Simulation summary

- Sr2Ta2O7 (space group Cmcm), Sc substituting for Sr (6-fold site), 25% Sc: HSE06 calculated maximum gap around the Fermi energy 4.043 eV, calculated HOMO-LUMO gap 0.000 eV [experimental value: undoped Sr2Ta2O7 (Cmcm): band gap 4.6 eV (powder)]
- HgCdMgTe₃ (space group Cm), copper substitutional on mercury (Cu_{Hg}), on 1 of 6 sublattice sites: HSE06 calculated maximum gap around the Fermi energy 1.425 eV, calculated HOMO-LUMO gap 0.000 eV
- keatite (silicon dioxide), zinc substitutional on silicon (Zn_{Si}) (site 1 of 2), on 1 of 12 sublattice sites: DD-PBE0 (remark: doubtful) calculated maximum gap around the Fermi energy 4.659 eV [experimental value: undoped SiO2 (quartz, P3121): band gap 9.0 eV (approximate)]
- MgCdZn2O4 (space group P2/m), Ag substituting for Cd, 1 in 4: HSE06 (remark: doubtful) calculated maximum gap around the Fermi energy 0.940 eV, total spin moment per cell 1 Bohr magnetons, maximum site-projected spin moment 0.339 Bohr magnetons
- tellurobismuthite (bismuth(III) telluride), sulfur substitutional on tellurium (S_{Te}) (3-fold site), on 1 of 21 sublattice sites: r2SCAN calculated maximum gap around the Fermi energy 0.783 eV, calculated HOMO-LUMO gap 0.783 eV [experimental value: undoped Bi2Te3 (rhombohedral tetradymite, R-3m): band gap 0.13 eV (earlier experiments)]
- wolframite-type gallium orthotantalate (space group P2/c), silver substitutional on gallium (Ag_{Ga}), on 1 of 4 sublattice sites: r2SCAN+D3(BJ) calculated maximum gap around the Fermi energy 2.453 eV, calculated HOMO-LUMO gap 0.480 eV [experimental value: undoped GaTaO4 (P2/c): band gap 4.61 eV (powder, diffuse reflectance)]
- Y₂H₂BrI₃ (space group P3m1), neutral interstitial argon (Arᵢ), 32 atoms/cell: DD-PBE0 calculated maximum gap around the Fermi energy 4.108 eV, calculated HOMO-LUMO gap 4.108 eV
- InCdRbCl₆ (space group P312), neutral chlorine vacancy (V_{Cl}), 27 atoms/cell: PBEsol calculated maximum gap around the Fermi energy 2.304 eV, calculated HOMO-LUMO gap 0.292 eV